First-principles data

With r2SCAN+rVV10, we obtain for rubidium germanium iodide (space group No. 33) a volume of 40.6 Å^3/atom. Experiment gives RbGeI3 (Pm-3m) a volume of 43.07 Å³/atom (diffraction).
Calculations on sodium phosphate monobasic (space group No. 14) with r2SCAN meta-GGA yield a volume of 10.4 Å^3/atom. When it is measured, the volume is 10.51 Å³/atom (diffraction).
With r2SCAN meta-GGA, we obtain for AuIr2Sn4 (space group No. 166) a volume of 21.2 Å^3/atom.
Calculations on Cl4Cu2FrLi (space group No. 23) with r2SCAN+rVV10 yield a volume of 27.7 Å^3/atom.
With r2SCAN meta-GGA, we obtain for AsLiNa2S4 (space group No. 121) a volume of 20.5 Å^3/atom.
Calculations on CaSbO(AsO4) (space group P212121) with r2SCAN meta-GGA yield a volume of 14.9 Å^3/atom.
With r2SCAN meta-GGA, we obtain for YZnIn (space group Imm2) a volume of 22.7 Å^3/atom.
Calculations on GaIrPdSc (space group No. 119) with r2SCAN meta-GGA yield a volume of 15.4 Å^3/atom.
With r2SCAN meta-GGA, we obtain for Co4Si14Tm5 (space group No. 14) a volume of 15.7 Å^3/atom. When Co4Si14Tm5 (P21/c) is measured, the volume is 15.85 Å³/atom (293 K, diffraction).
With r2SCAN meta-GGA, we obtain for Cu2OSe (space group Cmcm) a volume of 13.9 Å^3/atom.
With r2SCAN+rVV10, we obtain for Tl5I2Cl3 (space group C2/m) a volume of 36.1 Å^3/atom.
Calculations on As2O8RaTi (space group No. 12) with r2SCAN meta-GGA yield a volume of 15.3 Å^3/atom.